Simulation summary

Sc2Bi2Sb2Se9 (Cm); optB88-vdW (remark: doubtful); effective mass of electrons 0.52 m_0
O6Sb2Sn (C2/c), biaxially strained by -0.8% in the (001) plane; M06-SX; calculated E_g^dir 0.681 eV
Ga2STe (R3m), under uniaxial strain of -2% in the [1-100] direction; evGW0@r²SCAN; calculated E_gap 1.71 eV
P2Pd8Sb (C2/m), (100)-plane biaxial strain: +1.5%, cell clamped out of plane; PBEsol; density of states N(E) averaged over approximately E_F ± 0.4 eV 0.405 states/eV per atom; ΔE vs. the undeformed cell 8.343 meV per atom; avg. in-plane stress (+ = tension) 5.635 GPa
C10H8I2N2Pt (C2/c), at 0.5 GPa; rVV10; average volume per atom 12.4 Å3/atom; vs measured: C10H8I2N2Pt (C2/c) at ambient pressure: volume 13.24 Å³/atom (295 K, diffraction)
CoPdNi4 (C2/m), +1.5% uniaxial strain along [100]; EAM (force field); ΔE vs. the undeformed cell 0.845 meV per atom; stress along the uniaxial loading direction (positive for tension) 1.568 GPa
Ba3Mn2FeO9 (P3m1), +0.75% biaxial strain in the (0001) plane; BEEF-vdW; density of states N(E) averaged over approximately E_F ± 0.4 eV 0.468 states/eV per atom; DOS spin polarization near E_F 27.03 %; highest spin moment of any atom 3.252 Bohr magnetons
NpIr2Si2 (P4/nmm), +1.5% uniaxial strain along [001]; PBEsol (remark: not the ground state); lowest optical phonon frequency at Γ (imaginary shown as negative) 58.83 cm-1
strontium lanthanum aluminate (I4mm); PBEsol; harmonic mean of the directional hole effective masses 1.709 m_0
copper iron sulfide (P-4m2); r2SCAN (remark: doubtful); density of states N(E) averaged over approximately E_F ± 0.2 eV 0.875 states/eV per atom; Fermi-surface average of v_F 3.169 10⁵ m/s
lutetium tantalate (Cmc2_1), under uniaxial strain of +2% in the [001] direction; LAK; effective mass of electrons 1.64 m_0
In3Mg2 (R-3m), biaxially strained by -4.5% in the (11-20) plane; WC; calculated E_gap 0.00 eV
Ir5Ni2RhZr8 (Cm); PET-OMat-S (machine-learned potential); arithmetic mean of the Voigt and Reuss shear moduli 44.48 GPa; VRH-averaged elastic modulus E 122.1 GPa; Poisson's ratio ν_H in the Hill approximation 0.373; longitudinal sound velocity v_l (polycrystalline) 4.485 km/s; transverse acoustic velocity v_T in polycrystalline form 2.020 km/s; elastic Debye temperature θ_D 257.9 K
Ta5Pb (Cmmm); r2SCAN; density of states N(E) averaged over approximately E_F ± 0.2 eV 0.626 states/eV per atom
Ba2O9ScSrTi2 (P-3m1); mBEEF; average volume per atom 13.2 Å3/atom
Fe3CoMnNi (P4mm), -0.8% biaxial strain in the (001) plane; PET-OMat-S (machine-learned potential); average volume per atom 11.3 Å3/atom